| compound | symmetry | method | V/N [Å^3/atom] | experimental value |
|---|---|---|---|---|
| B20 AlPd | - | EAM (force field) | 16.1 | - |
| RuOsTi2Hf4 | P4/mmm, tetragonal | DFT (PBEsol) | 17.9 | - |
| AlK2F6 | P-3m1, trigonal | r2SCAN meta-GGA | 13.7 | - |
| Ga6Pd2Ni2Ca | Amm2, orthorhombic | r2SCAN meta-GGA | 15.8 | - |
| InWOBr4 | P-1, triclinic | r2SCAN+rVV10 | 25.5 | - |
| Sn2Pd5Ag3Au2 | Cm, monoclinic | HSE06 hybrid DFT | 17.0 | - |
| BiTa3Cs4O12 | Im-3m, cubic | r2SCAN meta-GGA | 14.4 | - |
| AlWO4 | C2/m, monoclinic | r2SCAN meta-GGA | 9.9 | volume = 9.78 Å³/atom (diffraction) |
| Co3Si2Ge2 | Cm | r2SCAN meta-GGA | 13.1 | - |
| RaAs2O6 | P-31m, trigonal | DFT (PBEsol) | 14.0 | - |
| HfSnS4 | Imma | PET-MAD-S 1.6+D3(BJ) (machine-learned potential) | 22.9 | - |
| Ga2TeSe | P2/m | r2SCAN+D3(BJ) | 27.6 | - |
| AuAg4In | Cmmm | r2SCAN+SOC | 17.9 | - |
| GaCuPdIr | F-43m, cubic | PET-OMat-S (machine-learned potential) | 13.9 | - |
| W3Nb2Ta | P2/m, monoclinic | r2SCAN meta-GGA | 16.8 | - |
| BiCuSF2 | Cmcm, orthorhombic | mBEEF | 18.6 | - |